First-principles data

compound; symmetry; case; functional; remark; result; measured
orthorhombic ordered In0.25Al0.75P; Amm2; -2% (100) biaxial strain; OFR2; -; "E_strained − E_unstrained 8.679 meV per atom; mean in-plane normal stress in the tension-positive convention -3.343 GPa"; -
rhombohedral B2PAs; R3m; -2.4% (10-10) biaxial strain; WC; -; hole effective mass (harmonic mean over directions) 0.253 m₀; -
monoclinic Mn5B2; C2/c; -; HSE; doubtful: the result may owe much to the strain of another method's geometry; magnetization M 2.10 Bohr magnetons per atom; -
ScAl6BAs8; P3m1; -; GGA-PBEsol; -; formation energy per atom -0.32 eV atom⁻¹; -
rhombohedral SnZrSi4CGe5; R3; -; GGA-PBEsol; -; N(E) within ~0.4 eV of EF 0.468 states/eV per atom; -
trigonal InCoFe; P3m1; -; RPA@PBEsol; doubtful: it includes the strain energy of another functional's geometry; formation energy per atom 0.15 eV atom⁻¹; -
CABB double perovskite; -; +1.2% (001) biaxial strain; SCAN; -; cell volume per atom 36.5 Å³ per atom; -
Li2PbSi; F-43m; -; r²SCAN; -; cell volume per atom 20.4 Å³ per atom; -
tetragonal magnesium tantalate; P42/mnm; ε_[110] = -3%, uniaxial; HSE06+BSE; -; "Eb^exc of the direct-exciton ground state 0.470 eV; refractive index n at 589 nm with electron-hole interaction 2.323"; unstrained MgTa2O6 (P42/mnm): refractive index = 2.07 (in the basal plane, direct focusing in a polarizing microscope)
tetragonal Co5Mn4; I4/mmm; ε_[100] = +1.2%, uniaxial; GGA-PBEsol; -; magnetization M 1.90 Bohr magnetons per atom; -
trigonal SnHf2SSe5; P3m1; -; rev-vdW-DF2; -; formation energy per atom -1.07 eV atom⁻¹; -
monoclinic Cr2MgCl6; C2/m; -; r2SCAN+rVV10; -; "density 2.843 g/cm³; mean NN distance 2.396 Å; cell parameter a 15.12 Å; unit-cell edge length b 3.735 Å; lattice constant c 7.245 Å; conventional unit-cell parameter β 103.2 deg"; -
cubic Mo3Al; Fm-3m; -; HSE; -; cell volume per atom 15.2 Å³ per atom; -
cubic Laves phase Ni2La; -; -; r²SCAN; -; compression modulus 110 GPa; -
rhombohedral copper monoselenide; R3m; -; HSE; -; calculated band gap Eg 0.00 eV; -
monoclinic Pt2Rh3Fe2; C2/m; in the Ir2Rh3Pt2 lattice; r²SCAN; -; "mean NN distance 2.670 Å; average Fe-site bond length (12 nearest neighbors) 2.719 Å"; -